TiVPt2Se8 (P2/m, #10) / HSE06 / calculated band-gap energy 0.00 eV
chromium hexafluoride (R-3, #148), (11-20)-plane biaxial strain: +1.5%, cell clamped out of plane / r2SCAN+rVV10 / calculated band-gap energy 1.89 eV
PdNi2B (Cmcm, #63), biaxial ε∥ = -0.5%, (001) plane / PBEsol / calculated band-gap energy 0.00 eV
BaSrLaTaO6 (Cm) / PBEsol / calculated band-gap energy 3.65 eV
Ba3MoO6 (C2/m), +2.25% shear strain between [100] and [010] / r2SCAN / calculated band-gap energy 2.35 eV
Zr2Pt2GaBi (I-42d, #122) / DD-r2SCANH+SOC / calculated band-gap energy 1.18 eV
rhodochrosite (MnCO3) (R-3c), +1% uniaxial strain along [0001] / LDA / calculated band-gap energy 2.03 eV
RbLiSe (P4/nmm) / rev-vdW-DF2 / calculated band-gap energy 2.19 eV
wurtzite LiBr (P63mc), at 1.5 GPa / GW (G₀W₀@PBE) / calculated band-gap energy 7.52 eV; vs lab value: LiBr (Fm-3m) at ambient pressure: optical gap 7.2 eV (lowest absorption peak)
C10H12N2 (Cc, #9), under 0.5 GPa pressure / GW (G₀W₀@r2SCAN) / calculated band-gap energy 4.95 eV
B11 TiAu, biaxial ε∥ = +3%, (110) plane / HSE12 / calculated band-gap energy 0.00 eV
NbMoAs4 (P2/m) / HSE06 / calculated band-gap energy 0.00 eV
AgAuGa2S8 (P-1, #2) / r2SCAN+SOC / calculated band-gap energy 0.00 eV
In3Al4As4Bi3 (R3m, #160), under 2 GPa pressure / HSE06 / calculated band-gap energy 0.00 eV
MgSc5Ni3Au3 (Imm2, #44) / HSE12s / calculated band-gap energy 0.00 eV
Zn7Se6Te (R3m, #160) / r2SCAN / calculated band-gap energy 0.94 eV